AuNiPdSn (P3m1), -2% biaxial strain in the (11-20) plane | DFT-PBEsol | out-of-plane strain ε_⊥ for the (112̄0) orientation: 3.176 %
Ca2TaSnO6 (P4/mmm) | DFT-PBE | density ρ: 5.746 g/cm³ | mean nearest-neighbor separation: 2.180 Å | unit cell dimension a: 4.089 Å | c: 8.225 Å | average of the 12 shortest interatomic distances from the Ca site: 2.899 Å
WMo6C7 (Cm), +2% biaxial strain in the (100) plane, other dimensions held | PET-OMat-S (machine-learned potential) | strain energy per atom: 19.76 meV per atom | mean in-plane normal stress in the tension-positive convention: 14.55 GPa
CoPdNiSi₆ (Imm2, No. 44), +0.8% [010] uniaxial strain | MACE-MPA-0 (machine-learned potential) | mean atomic volume: 14.1 Å³ per atom
TiWAl₆ (P4/mmm, No. 123) | DFT-PBEsol | incompressibility: 132 GPa
B2 NiAl (Pm-3m), -2.4% uniaxial strain along [001] | PET-OMat-S (machine-learned potential) (remark: without LO-TO splitting) | highest Γ-point phonon frequency: 297 cm-1
TiTaGe₂Si₂ (C2, No. 5) | DFT-PBE | unit cell dimension a: 4.932 Å | unit-cell parameter b: 8.520 Å | c: 5.017 Å | density ρ: 7.767 g/cm³ | mean nearest-neighbor separation: 2.596 Å | cell angle beta (conventional cell): 119.2 deg
AgAl₅Se₈ (F4̄3m, No. 216) | DFT-PBE | mean atomic volume: 22.5 Å³ per atom
InF₃ (P321, No. 150) | PET-MAD-S 1.6 (machine-learned potential) | mean atomic volume: 17.6 Å³ per atom; vs measured: InF3 (R-3c): volume 15.19 Å³/atom (diffraction)
Cd₆S₄TeSe (R3, No. 146) | DFT-PBEsol | density ρ: 5.262 g/cm³ | mean nearest-neighbor separation: 2.550 Å | unit cell dimension a: 7.308 Å | c: 20.66 Å | average of the 4 shortest interatomic distances from the Cd site: 2.588 Å
SrCa₂F₆ (I4/mmm, No. 139) | DFT-PBE | calculated energy gap: 7.19 eV
CsRbSnI₆ (P4/nmm, No. 129) | DFT-PBE (remark: doubtful: it includes the strain energy of another functional's geometry) | ΔE vs. F4̄3m order: -0.482 meV per atom
HfTiO₄ (I4̄m2, No. 119), +2.4% equibiaxial strain in (001) | DFT-PBEsol (remark: without LO-TO splitting) | highest Γ-point phonon frequency: 625 cm-1
LiAgTa2O6 (R32), +3% biaxial strain in the (0001) plane | DFT-PBEsol | unit cell dimension a: 5.510 Å | c: 13.44 Å | density ρ: 8.078 g/cm³ | mean nearest-neighbor separation: 2.058 Å | shortest Ag–X distance (X in the first shell): 2.366 Å | distance from Ag to its farthest first-shell neighbor: 2.366 Å
YCl3 (P63/m), -1.6% uniaxial strain along [0001] | DFT-PBEsol | m_e*: 1.20 m0
GdCo₈P₅ (Pmmn, No. 59) | PBE+U | magnetic moment per atom: 0.55 μB/atom
In5GaSb6 (C2/m), +2.4% shear strain between [010] and [001] | PET-OMat-S (machine-learned potential) | strain energy per atom: 0.128 meV per atom | shear stress σ_s: 0.039 GPa
InB₃P₄ (P4̄3m, No. 215) | GFN1-xTB (tight binding) | mean atomic volume: 15.6 Å³ per atom
luzonite-type InGa₃As₄, +2.4% equibiaxial strain in (001) | DFT-PBEsol | mean in-plane normal stress in the tension-positive convention: 2.153 GPa
Ti3In2MnO9 (C2/m) | DFT (r2SCAN) | maximum atom-resolved spin moment: 4.450 Bohr magnetons
PbSnHfTiO₆ (F4̄3m, No. 216) | DFT-PBEsol | unit cell dimension a: 8.025 Å | density ρ: 8.330 g/cm³ | mean nearest-neighbor separation: 2.139 Å | shortest Ti–X distance (X in the first shell): 1.950 Å | distance from Ti to its farthest first-shell neighbor: 1.950 Å
CdZnSSe (P3m1) | MACE-MPA-0 (machine-learned potential) | mean atomic volume: 24.9 Å³ per atom
GaAlS3 (C2/m), on the lattice of GaAlSe3 | DFT-PBE | calculated energy gap: 0.37 eV
Cs₄PbSnSe₆ (Cm, No. 8) | PET-OMat-S (machine-learned potential) | mean atomic volume: 43.6 Å³ per atom
TlAsGe₂N₄ (I4̄, No. 82), pressure: 4 GPa | PET-OMat-S (machine-learned potential) | mean atomic volume: 13.8 Å³ per atom
c-Si | DFT-PBEsol | Voigt–Reuss–Hill shear modulus: 60.91 GPa | E_VRH: 150.2 GPa | c11: 155.7 GPa | c12: 62.75 GPa | c44: 72.99 GPa; vs measured: shear modulus 65 GPa, Young's modulus 165 GPa, C11 166 GPa (diamond, single crystal, pure), C12 63.9 GPa (diamond, single crystal, pure), C44 80 GPa (single crystal, 300 K)
WS₂, sheet, in-plane ε_xx = ε_yy = +3% | DFT-PBE | lowest zone-centre optic mode frequency (negative when imaginary): 278.6 cm-1
Be₁₂Zr (I4/mmm, No. 139) | LAK | electronic density of states near the Fermi level (within about 0.4 eV): 0.175 states/eV per atom
SnS (Pnma, No. 62) | hybrid DFT (HSE06) | calculated min. direct gap: 1.288 eV; vs measured: smallest direct gap 1.3 eV (orthorhombic, approximate)
LiFeNbO₄ (Imma, No. 74), AFM stacking of FM (110) layers | DFT (LDA) | electronic density of states near the Fermi level (within about 0.4 eV): 0.492 states/eV per atom | maximum atom-resolved spin moment: 3.565 Bohr magnetons
Ga2PAs (P-4m2) | DFT-PBEsol | unit cell dimension a: 3.926 Å | c: 11.08 Å | density ρ: 4.774 g/cm³ | mean nearest-neighbor separation: 2.395 Å | shortest As–X distance (X in the first shell): 2.431 Å | distance from As to its farthest first-shell neighbor: 2.432 Å
SrTiO₂ (R3m, No. 160), using the SrZrO₂ cell parameters | DFT (r2SCAN) | mean nearest-neighbor separation: 2.075 Å | average of the 4 shortest interatomic distances from the Ti site: 2.048 Å